Ca4Ni3O10 (Pbca); r2SCAN; modulus of rigidity (G): 78 GPa; Young's modulus: 203 GPa
Ba10Ni5Ta4O30 (R-3m); r²SCAN+U; calculated smallest direct band-gap energy E_g,dir: 2.08 eV; calculated energy gap including spin-orbit interaction: 1.97 eV
Pt5Au3Zn4 (P2/m); r2SCAN; ΔE_f: -0.39 eV per atom
Mg3Ti4GeO12 (R-3); r2SCAN; cell volume per atom: 11.4 Å³/atom
Ga7Se10 (R32); r2SCAN; net spin moment: 0.00 μB/atom
Sm2TiO5 (Pnma), (210) surface, against: GaAs; HSE06, as a correction to r²SCAN (remark: 4f levels left out); ionization potential from the HSE06 hybrid functional: 7.16 eV; EA (HSE06): 1.90 eV
KMg2Be5P5 (P6_3/mmc); r²SCAN+rVV10; cell volume per atom: 15.9 Å³/atom
La2S3 (Pnma); r2SCAN; cell volume per atom: 25.3 Å³/atom; vs lab value: volume 25.78 Å³/atom (diffraction)
W3Ni4Pd4(001) surface (C2/m), no spin; r2SCAN; surface energy: 1.95 J m⁻²
Ac2NTe (P4/nmm); PBEsol; net spin moment: 0.00 μB/atom
fluorite-type platinum dialuminide; r2SCAN; cell volume per atom: 17.1 Å³/atom; vs lab value: volume 17.20 Å³/atom (diffraction)
MnFeCo2 (P4/mmm), (221) surface; r2SCAN; surface energy: 2.71 J m⁻²